Q: What does r2SCAN+rVV10 give for orthorhombic tin monoxide [No. 29]?
A: The mean atomic volume is 19 Å³/atom.
When SnO (P4/nmm) is measured, the volume is 17.48 Å³/atom (diffraction).

Task: estimate the r2SCAN result for rhombohedral V₂CS [No. 166].
Answer: mean atomic volume 11 Å³/atom

Task: estimate the r2SCAN+D3(BJ) result for TiWO3 [C2/m].
Answer: mean atomic volume 10 Å³/atom

Q: What does PBEsol give for trigonal Ag₄CuIn₃ [No. 156]?
A: The mean atomic volume is 18 Å³/atom.

Task: estimate the r2SCAN+D3(BJ) result for trigonal Ti₂SnS₆ [No. 162].
Answer: mean atomic volume 21 Å³/atom

Task: estimate the r2SCAN result for orthorhombic Ba₂GaSe [No. 63].
Answer: mean atomic volume 37 Å³/atom

Task: estimate the PBEsol result for hexagonal Ti₅Ru [No. 194].
Answer: mean atomic volume 16 Å³/atom

Task: estimate the PBEsol result for hexagonal La₆PtMg₂ [No. 189].
Answer: mean atomic volume 30 Å³/atom

Q: What does HSE06 give for monoclinic In₂HfCl₂Br₄ [No. 12]?
A: The mean atomic volume is 33 Å³/atom.

Task: estimate the r2SCAN result for orthorhombic Ca₃Ag₂AuPSb₂ [No. 38].
Answer: mean atomic volume 23 Å³/atom

Task: estimate the r2SCAN+D3(BJ)-ATM result for cubic MgCd₃Se₄ [No. 215].
Answer: mean atomic volume 28 Å³/atom

Q: What does GAM give for hexagonal bismuth [No. 194] (remark: doubtful: it relaxed to a cell whose proportions differ from the given one's by over 8%)?
A: The mean atomic volume is 51 Å³/atom.
Measurements on Bi (R-3m) find a volume of 35.38 Å³/atom (diffraction).

Q: What does PBEsol give for AlGaBi2V4O16 [P1]?
A: The mean atomic volume is 11 Å³/atom.

Task: estimate the PBEsol result for orthorhombic Ti₂CoNi [No. 38].
Answer: mean atomic volume 13 Å³/atom

Q: What does BLYP give for monoclinic Pb₄AsI₅ [No. 12]?
A: The mean atomic volume is 46 Å³/atom.

Q: What does PBEsol give for trigonal BaZrPd₂Sb₂ [No. 164]?
A: The mean atomic volume is 24 Å³/atom.

Q: What does MACE-MPA-0 (machine-learned potential) give for orthorhombic SrCaCo₄Ga₄ [No. 22]?
A: The mean atomic volume is 18 Å³/atom.

Q: What does MS0 give for tetragonal ScMo₂In₄ [No. 139]?
A: The mean atomic volume is 20 Å³/atom.

Q: What does MEAM (force field) give for trigonal FeCo₄Ni [No. 156]?
A: The mean atomic volume is 11 Å³/atom.

Task: estimate the SevenNet-0 (machine-learned potential) result for orthorhombic Cs₂RuF₂I₃Br [No. 42] (remark: doubtful: it relaxed to a cell whose proportions differ from the given one's by over 8%).
Answer: mean atomic volume 37 Å³/atom

Task: estimate the r2SCAN result for monoclinic Sr₂O₅I [No. 5].
Answer: mean atomic volume 18 Å³/atom

Task: estimate the r2SCAN result for La4Y2SbP3 [Amm2].
Answer: mean atomic volume 27 Å³/atom

Task: estimate the r2SCAN+rVV10 result for monoclinic FePTe [No. 14].
Answer: mean atomic volume 16 Å³/atom

Task: estimate the r2SCAN result for monoclinic Ba₂SrReO₆ [No. 12].
Answer: mean atomic volume 16 Å³/atom